Calculated properties

At the HISS+SOC level, the (11-20) facet of Al2BPAs2 [P3m1] (film thickness 7.5 Å) shows a computed lowest direct band-gap energy E_dir of 1.699 eV.
According to r2SCAN+rVV10, PbCN2 [Pnma] has a computed lowest direct band-gap energy E_dir of 2.277 eV.
According to sX-LDA, an atomically thin sheet of Ge2Si10H3 has a computed lowest direct band-gap energy E_dir of 1.397 eV.
According to HISS, the (100) facet of ordered GaAs0.6Sb0.4 [I-4m2] (film thickness 8.3 Å) has a computed lowest direct band-gap energy E_dir of 1.436 eV. As measured, GaAs0.6Sb0.4 (alloy, F-43m) has a band gap of 0.95 eV (298 K, E0 transition; flash-evaporated films and bulk samples, optical measurement).
According to HSE06, the (11-20) facet of Pb3Sn2Se2Te3 [R3m] (film thickness 8.8 Å) has a computed lowest direct band-gap energy E_dir of 1.258 eV.
According to rVV10, the (001) surface of BaTeSe2 [C2/c] (3.6 Å film) has a computed lowest direct band-gap energy E_dir of 1.071 eV.
At the HSE06+D3 level, an atomically thin sheet of ordered Hf0.25Zr0.75S2 [R-3m] (layer count 1) shows a computed lowest direct band-gap energy E_dir of 1.990 eV.
According to HSE06, the (001) facet of Ca2WO5 [C2] (film thickness 21.5 Å) has a computed lowest direct band-gap energy E_dir of 5.204 eV.
According to r2SCAN-L, AlVO4 [Cmcm] has a computed lowest direct band-gap energy E_dir of 3.187 eV.
According to HSE06, ordered K0.5Na0.5C [Pnma] has a computed lowest direct band-gap energy E_dir of 5.552 eV and a directionally averaged hole effective mass (harmonic mean) of 1.976 mₑ.
At the HSE12 level, the (001) facet of AgBO2 [C2/c] (film thickness 3.8 Å) shows a computed lowest direct band-gap energy E_dir of 5.036 eV.
According to HSE06+D3, an atomically thin sheet of Sb2SSe2 [R-3m] (2 ML) has a computed lowest direct band-gap energy E_dir of 0.738 eV. In experiments on Sb2SSe2 (alloy, Pnma), the band gap is 1.25 eV (nanostructure, optical absorption).
According to mTASK, the (11-20) surface of Al5P3AsSb [R3m] (8.0 Å film) has a computed lowest direct band-gap energy E_dir of 2.057 eV.
At the HSE12 level, the (010) facet of LiC2HO2 [P-1] (film thickness 4.7 Å) shows a computed lowest direct band-gap energy E_dir of 4.966 eV.
At the HSE06 level, SrB6 [Pm-3m] shows a computed lowest direct band-gap energy E_dir of 0.458 eV. Measurements on it find a band gap of 1.15 eV (cubic hexaboride, single crystal, ARPES).
According to LDA, Ca2NBr [R-3m] has a computed lowest direct band-gap energy E_dir of 2.316 eV.